Computed values

Calculations on Sc2Mg3Tl3 (P4/mmm) with DFT-r2SCAN (remark: the magnetic order is undecided) yield a total magnetic moment per atom of 0.13 μB per atom.
With DFT-r2SCAN, we obtain for MnFeCo6 (Amm2) a total magnetic moment per atom of 2.21 μB per atom.
With r2SCAN+D4, we obtain for Y6C2N (C2/m) a total magnetic moment per atom of 0.11 μB per atom.
Calculations on Ag2CdSiTeSe3 (Cm) with r2SCAN+rVV10 yield a total magnetic moment per atom of 0.00 μB per atom.
Calculations on CaIr2O6 (P-31m) with DFT-r2SCAN (remark: the magnetic order is undecided) yield a total magnetic moment per atom of 0.00 μB per atom.
With DFT-r2SCAN, we obtain for La3Pd3Cu2 (Cmcm) a total magnetic moment per atom of 0.00 μB per atom.
Calculations on Tl8Ti8W7O34(SO6)F8 (C2) with r2SCANh yield a total magnetic moment per atom of 0.00 μB per atom.
Calculations on Cu8Si (I4/mmm) with DFT-r2SCAN yield a total magnetic moment per atom of 0.00 μB per atom.
Calculations on Nd2Be2SiO7 (P-421m) with DFT-r2SCAN (remark: 4f moments left out) yield a total magnetic moment per atom of 0.00 μB per atom. In experiments on Nd2Be2SiO7 (P-421m), the saturation moment per atom is 0.2033 μB (2 K, field-saturated magnetisation at 12 T).
With DFT-r2SCAN, we obtain for MoBe (Cmcm) a total magnetic moment per atom of 0.00 μB per atom.
With DFT-HSE06, we obtain for BeO (F-43m) a total magnetic moment per atom of 0.00 μB per atom.
Calculations on ScPO4 (Pnma) with r2SCAN+U yield a total magnetic moment per atom of 0.00 μB per atom.
With r2SCAN+D4, we obtain for Nd2Te5 (Cmcm) (remark: 4f moments left out) a total magnetic moment per atom of 0.00 μB per atom.
Calculations on Sr2Pd3In (R-3m) with DFT-r2SCAN yield a total magnetic moment per atom of 0.00 μB per atom.
With r2SCANh, we obtain for Sn2NbAsP6O24 (R3) a total magnetic moment per atom of 0.00 μB per atom.
With DFT-r2SCAN, we obtain for Lu5Ge3 (P63/mcm) a total magnetic moment per atom of 0.00 μB per atom.